Simulation summary

compound & symmetry & case & expt. & functional & result \\
\hline
YSe & Fm-3m & on the lattice of YS & - & v2-sregTM & electronic DOS in a window of about ±0.2 eV centered on the Fermi energy 0.430 states/eV per atom; mean Fermi speed 9.469 10⁵ m/s \\
In$_{4}$NAs$_{3}$ & P3m1 & +3% [0001] uniaxial strain & - & r²SCAN & electronic DOS in a window of about ±0.2 eV centered on the Fermi energy 0.098 states/eV per atom; strain energy E$_{s}$ 7.612 meV atom⁻¹; longitudinal stress in uniaxial tension (+) or compression (−) 3.206 GPa \\
manganese aluminum boride MAB phase & - & ε$_{biax}$ = -2.4% in the (100) plane & unstrained Mn2AlB2 (Cmmm): ordered moment = 0.71 μB (for Mn, 1.6 K, neutron powder diffraction) & HSE & electronic DOS in a window of about ±0.2 eV centered on the Fermi energy 0.098 states/eV per atom; spin polarization near the Fermi level 98.71 %; largest local spin magnetic moment μ$_{spin}$ 0.608 μB; strain energy E$_{s}$ 18.95 meV atom⁻¹; average in-plane stress (tensile positive) -14.97 GPa \\
ZrCd2Sb & I-4m2 & on the lattice of ZrZn2Sb & - & r²SCAN & electronic DOS in a window of about ±0.2 eV centered on the Fermi energy 0.344 states/eV per atom; mean Fermi speed 5.430 10⁵ m/s \\
MoNb$_{2}$SiGe$_{5}$ & C2 & - & - & MVS & electronic DOS in a window of about ±0.2 eV centered on the Fermi energy 0.296 states/eV per atom \\
AuMo$_{2}$ & I4/mmm & - & - & LDA & electronic DOS in a window of about ±0.2 eV centered on the Fermi energy 0.727 states/eV per atom; mean Fermi speed 5.594 10⁵ m/s \\
ZnCo & Pmmn & keeping the PdZn lattice & - & r²SCAN & electronic DOS in a window of about ±0.2 eV centered on the Fermi energy 0.794 states/eV per atom; mean Fermi speed 3.293 10⁵ m/s; spin polarization near the Fermi level -62.68 %; G$_{VRH}$ 25.11 GPa; isotropic Young's modulus in the Voigt–Reuss–Hill (VRH) scheme 64.71 GPa; largest local spin magnetic moment μ$_{spin}$ 1.759 μB \\
Ni$_{2}$LaCaSi$_{4}$ & Amm2 & - & - & GGA-PBEsol & electronic DOS in a window of about ±0.2 eV centered on the Fermi energy 0.418 states/eV per atom; G$_{VRH}$ 63.94 GPa; isotropic Young's modulus in the Voigt–Reuss–Hill (VRH) scheme 160.8 GPa; Poisson's ratio (Voigt–Reuss–Hill average) 0.257; longitudinal sound velocity v$_{l}$ (polycrystalline) 6.257 km s⁻¹; S-wave velocity of the polycrystalline material 3.578 km s⁻¹ \\
Cu2Se3 & R-3m & on the lattice of Cu2Te3 & - & HSEsol & electronic DOS in a window of about ±0.2 eV centered on the Fermi energy 0.471 states/eV per atom \\
Co$_{6}$FeHf$_{2}$ & C2/m & - & - & GGA-PBEsol & electronic DOS in a window of about ±0.2 eV centered on the Fermi energy 1.349 states/eV per atom; spin polarization near the Fermi level -50.95 %; largest local spin magnetic moment μ$_{spin}$ 1.888 μB \\
In$_{5}$NiMn$_{4}$ & P4/mmm & - & - & GGA-PBEsol & electronic DOS in a window of about ±0.2 eV centered on the Fermi energy 0.672 states/eV per atom; spin polarization near the Fermi level -9.08 %; largest local spin magnetic moment μ$_{spin}$ 2.935 μB \\
NiRhV$_{2}$ & P4/mmm & - & - & SCAN & electronic DOS in a window of about ±0.2 eV centered on the Fermi energy 1.088 states/eV per atom; mean Fermi speed 3.352 10⁵ m/s \\
Ag$_{4}$HgAs$_{2}$ & R$\bar{3}$m & - & - & GGA-PBEsol & electronic DOS in a window of about ±0.2 eV centered on the Fermi energy 0.292 states/eV per atom \\
FeB-type MnB & Pnma & +1.5% biaxial strain in the (010) plane & - & PBEsol+SOC & electronic DOS in a window of about ±0.2 eV centered on the Fermi energy 0.546 states/eV per atom; largest local spin magnetic moment μ$_{spin}$ 1.978 μB; maximum absolute local orbital moment 0.017 μB \\
RhFeMnGe & F$\bar{4}$3m & - & - & r²SCAN & electronic DOS in a window of about ±0.2 eV centered on the Fermi energy 0.654 states/eV per atom; mean Fermi speed 2.100 10⁵ m/s; spin polarization near the Fermi level 63.34 %; G$_{VRH}$ 75.36 GPa; isotropic Young's modulus in the Voigt–Reuss–Hill (VRH) scheme 191.1 GPa; C11 189.8 GPa \\
UAsTe & I4/mmm & - & ordered moment = 1.59 μB (for U, at liquid helium temperature, by neutron diffraction) & LDA & electronic DOS in a window of about ±0.2 eV centered on the Fermi energy 2.338 states/eV per atom; spin polarization near the Fermi level 78.59 %; largest local spin magnetic moment μ$_{spin}$ 1.652 μB \\